Simulation summary

Compound & Symmetry & Case & Theory & Result & expt. \\
\hline
RbLiCd₂Bi₂ & P3̄m1, trigonal & temperature: 300, doping: 20 & r²SCAN & Nv*K* for electrons (n = 10²⁰ cm⁻³, T = 300 K) 2.5; n-type power factor anisotropy at room temperature (best-axis peak over worst-axis value at the same doping) 37.8; complexity factor Nv*K* at a hole doping level of 10²⁰ cm⁻³ and T = 300 K 10.1; p-type PF_best/PF_worst at room temperature and the optimal doping for the best axis 5.7; two-signed Seebeck coefficient S (T = 300 K) 0 uV/K & - \\
ZrPtSb & F4̄3m, cubic & - & r²SCAN & net spin moment 0.00 Bohr magnetons per atom & - \\
YMgCd₂ & Fm3̄m, cubic & - & PBEsol & net spin moment 0.00 Bohr magnetons per atom & - \\
CaCuGe & P4/nmm & - & r²SCAN+rVV10 & E_form -0.49 eV per atom & - \\
RbAg₂TaSe₄ & Ama2, orthorhombic & - & r²SCAN+rVV10 & theoretical density 5.58 g cm⁻³; energy relative to the most stable decomposition products 4 meV/atom; cohesive energy per atom 4.05 eV per atom & - \\
HfBeB & P6̄m2, hexagonal & - & PBE & volume 11.3 Å³/atom & - \\
BiSCl & Pmmn & - & HSE06+D3 & E_form -0.69 eV per atom & BiSCl (Pnma): formation enthalpy -207.5 kJ/mol (powder, 298 K, decomposition pressure measurements) \\
LaScBe₄C₄ & P4/mmm, tetragonal & - & r²SCAN & net spin moment 0.00 Bohr magnetons per atom & - \\